Computed values

PBE gives NbVSe4 [Cmmm] a net magnetic moment μ of 0.25 μB/atom.
HSE06@PBE gives Y3Ge6N11 [P4bm] (+1.5% biaxial strain in the (001) plane) a calculated band gap E_g of 3.95 eV.
r²SCAN predicts that rutile iridium oxide has a N(E) within ~0.2 eV of E_F of 0.473 states/eV per atom.
optB86b-vdW predicts that VNBr [Cmmm] (P = 6 GPa) has a net magnetic moment μ of 0.16 μB/atom.
Measurements on unstrained AlN (P63mc) find a volume of 10.43 Å³/atom (diffraction). PET-OMAD-S (machine-learned potential) predicts that aluminum nitride (AlN) [F-43m] (under biaxial strain of -1% in the (111) plane) has a V/N of 10.3 A^3/atom.
MACE-MPA-0 (machine-learned potential) gives W3MnCo4P4 [Pm] (-0.8% biaxial strain in the (010) plane) a strain energy of 1.639 meV per atom and a half-trace of the in-plane stress tensor (compression negative) of -2.881 GPa.
PBE gives PbSn2Si [P-4m2] (with the lattice vectors of Sn2GeSi) (remark: doubtful) a N(E) within ~0.2 eV of E_F of 0.071 states/eV per atom.
r²SCAN gives GeCSi2O8 [C2] an orientationally averaged effective hole mass (harmonic average) of 2.594 mₑ.